compound & symmetry & system & experiment & theory & remark & result \\
\hline
HfZr$_{2}$S$_{6}$ & - & two-dimensional structure, in-plane uniaxial ε = +3%, ⊥ shortest lattice translation & - & PBE & - & E$_{vac}$ − E$_{CBM}$ 5.30 eV \\
T1-phase sodium metaniobate & Cmcm, #63 & -4.5% (001) biaxial strain & - & MS2 & - & electron band mass 0.43 m_e \\
alpha-wolfram & - & - & C44 = 160.8 GPa (bcc, 298 K), Poisson's ratio = 0.28 (bulk), longitudinal speed of sound = 5.2496 km/s, transverse speed of sound = 2.88 km/s, Debye temperature = 400 K (calorimetric, low-temperature limit) & PBEsol & - & second-order elastic constant C$_{44}$ 151.6 GPa; ν (Hill average) 0.291; v$_{L}$ (polycrystal) 5.253 km/s; v$_{t}$ (polycrystal) 2.850 km/s; Debye temperature from elastic constants 377.9 K \\
MgInAlO$_{4}$ & R3m, #160 & under uniaxial strain of +1.5% in the [0001] direction & - & PBEsol & - & length of lattice vector a 3.271 Å; length of lattice vector c 25.55 Å; D$_{calc}$ 4.843 g/cm3; average nearest-neighbor distance 1.954 Å; d$_{min}$(O–first shell) 1.878 Å; maximum distance from O to its first-shell neighbors 2.185 Å \\
fcc scandium(II) hydride & - & - & - & PBEsol & - & D(E) averaged from about 0.2 eV below to about 0.2 eV above E$_{F}$ 0.234 states/eV per atom; average Fermi velocity 5.663 10⁵ m/s \\
orthorhombic lanthanum orthotantalate & - & - & - & PBE & - & maximum distance from O to its first-shell neighbors 2.095 Å \\
CaMgNCl & I$\bar{4}$m2, #119 & - & - & PBE & - & formation energy per atom -1.10 eV atom⁻¹ \\
fcc copper & - & - & C44 = 75.4 GPa (single crystal, 298 K, adiabatic) & LDA & - & second-order elastic constant C$_{44}$ 124.5 GPa \\
PbSi5N8 & R-3m & - & - & GFN1-xTB (tight binding) & - & second-order elastic constant C$_{33}$ 422.7 GPa; second-order elastic constant C$_{44}$ 153.5 GPa \\
MgZn$_{2}$O$_{3}$ & P3m1, #156 & - & MgZn2O3 (alloy, P63mc): band gap = 3.99 eV (film, optical transmission) & LAK & - & theoretical direct band gap 1.812 eV \\
Sn2GeSi & R3m & +1.2% biaxial strain in the (0001) plane & - & PBE0 & - & theoretical direct band gap 0.424 eV \\
MnCdTe$_{2}$ & R3m, #160 & ferromagnetic (10$\bar{1}$0) sheets with alternating magnetization & - & mBJ & - & net spin moment 0.00 μB per atom \\
FeIr$_{3}$Ni$_{3}$Ge & P4mm, #99 & - & - & PBE+rVV10L & not the ground state & net spin moment 0.43 μB per atom \\
LaBiFe$_{2}$O$_{6}$ & R3, #146 & -1.5% (11$\bar{2}$0) biaxial strain & - & PBE & - & net spin moment 0.00 μB per atom \\
In$_{3}$P$_{2}$Sb & P3m1, #156 & - & - & PBEsol & - & length of lattice vector a 4.301 Å; length of lattice vector c 10.60 Å; D$_{calc}$ 5.165 g/cm3; average nearest-neighbor distance 2.588 Å \\
Ruddlesden-Popper distrontium titanate & - & -1% (110) biaxial strain & unstrained Sr2TiO4 (I4/mmm): volume = 13.58 Å³/atom (diffraction) & PET-OMat-S (machine-learned potential) & - & V/N 13.8 Å^3/atom \\
AuAg$_{2}$In$_{3}$ & Amm2, #38 & under uniaxial strain of -2% in the [100] direction & - & SevenNet-0 (machine-learned potential) & doubtful: it relaxed to a cell whose proportions differ from the given one's by over 8% & E(ε) − E(0) 1.147 meV/atom; stress along the uniaxial loading direction (positive for tension) -0.824 GPa \\
BaSrTiZrO$_{6}$ & F$\bar{4}$3m, #216 & -0.8% (001) biaxial strain & - & CHGNet 0.3.0 (machine-learned potential) & - & E(ε) − E(0) 1.585 meV/atom; average in-plane stress (tensile positive) -2.319 GPa \\
ScGe$_{2}$TaO$_{6}$ & Fm$\bar{3}$m, #225 & - & - & HSE06 & - & theoretical band gap E$_{g}$ 2.76 eV \\
NbAl & Cmmm, #65 & - & - & PET-OMAD-S (machine-learned potential) & - & modulus of rigidity (Hill average) 57.72 GPa; aggregate Young's modulus Y (VRH) 152.7 GPa; ν (Hill average) 0.323; v$_{L}$ (polycrystal) 6.034 km/s; v$_{t}$ (polycrystal) 3.087 km/s; Debye temperature from elastic constants 404.9 K \\
ordered Mg$_{0.75}$Zn$_{0.25}$O & Cmmm, #65 & - & - & WC & doubtful: it includes the strain energy of another functional's geometry & E − E(P4/mmm) -0.46 meV/atom \\
ZrHf$_{2}$IrSi$_{4}$ & Pm, #6 & - & - & LDA & doubtful: it includes the strain energy of another functional's geometry & formation energy per atom -0.71 eV atom⁻¹ \\
ordered Na$_{0.25}$Li$_{1.75}$O & Cm, #8 & +1% (010) biaxial strain & - & PBEsol & - & E(ε) − E(0) 0.624 meV/atom; average in-plane stress (tensile positive) 1.309 GPa \\
WMo2VS8 & Imm2 & - & - & rev-vdW-DF2 & - & D(E) averaged from about 0.4 eV below to about 0.4 eV above E$_{F}$ 0.284 states/eV per atom \\